Calculations on rutile MnF2 (space group P42/mnm) with r2SCANh yield a μ_spin(Mn) of 4.25 μB. Measurements on MnF2 (P42/mnm) find an ordered moment of 5 μB (rutile, for Mn).

Calculations on spinel Cr2MnS4 (space group Fd-3m) with revTPSS yield a μ_spin(Mn) of 3.94 μB and a μ_spin(Cr) of 2.55 μB. As measured, it has an ordered moment of 4.7 μB (for Mn, at 4.2 K, by neutron diffraction) and an ordered moment of 3 μB (for Cr, at 4.2 K, by neutron diffraction).

With optB86b-vdW, we obtain for orthopyroxene-type MnGeO3 a μ_spin(Mn) of 4.03 μB. In experiments on it, the ordered moment is 4.27 μB (orthopyroxene (enstatite type), for Mn, 1.1 K, second Mn sublattice, neutron diffraction).

Calculations on β-MnB with DFT-LDA yield a μ_spin(Mn) of 1.43 μB.

Calculations on SnMn3 (space group P63/mmc) with DFT-LDA yield a μ_spin(Mn) of 1.59 μB. Measurements on it find an ordered moment of 2.54 μB (single crystal, for Mn, single-crystal neutron diffraction at 300 K).

With AM05, we obtain for Mn3Al2Si3O12 (space group Ia-3d) a μ_spin(Mn) of 4.23 μB.

Calculations on MnNb2O6 (space group Pbcn) with GGA-PBEsol yield a μ_spin(Mn) of 3.87 μB.

With r2SCAN+D4, we obtain for tetragonal Mn2B (space group I4/mcm) a μ_spin(Mn) of 2.57 μB and a μ_spin(B) of 0.01 μB.

With HSEsol, we obtain for MnGeP2 chalcopyrite a μ_spin(Mn) of 4.14 μB.

With OFR2, we obtain for 2-MnP4 (space group P-1) a μ_spin(Mn) of 0.00 μB.

With PBE+D3, we obtain for α-Mn3O4 (remark: D3 may have made this false) a μ_spin(Mn) of 3.70 μB. When it is measured, the ordered moment is 4.2 μB (give or take 0.1, for Mn²⁺ on the tetrahedral site, the largest, at 10 K, by neutron diffraction, on a powder of the natural mineral).

Calculations on rock salt MnO (space group Fm-3m) with r2SCAN0 yield a μ_spin(Mn) of 4.29 μB. When it is measured, the ordered moment is 4.79 μB (for Mn).

Calculations on MnBaO3 (space group P63mc) (geometry optimized at the r²SCAN+U level) with PBEsol with its own U and V yield a μ_spin(Mn) of 2.68 μB. Measurements on MnBaO3 (hexagonal, P63/mmc) find an ordered moment of 3 μB (for Mn, 1.8 K).

Calculations on Al2MnO4 spinel with GGA-PBE yield a μ_spin(Mn) of 3.87 μB. In the lab, it shows an ordered moment of 3.58 μB (spinel, for Mn, 4.2 K, tetrahedral site, inversion 0.042, not corrected for inversion, neutron diffraction).

Calculations on C14 ScMn2 (space group P63/mmc) with B3LYP yield a μ_spin(Mn) of 3.91 μB.

With PBE+U, we obtain for MnBiO3 (space group C2/c) a μ_spin(Mn) of 3.48 μB. As measured, MnBiO3 (monoclinic perovskite, C2) has an ordered moment of 3.2 μB (for Mn, 20 K, neutron powder diffraction).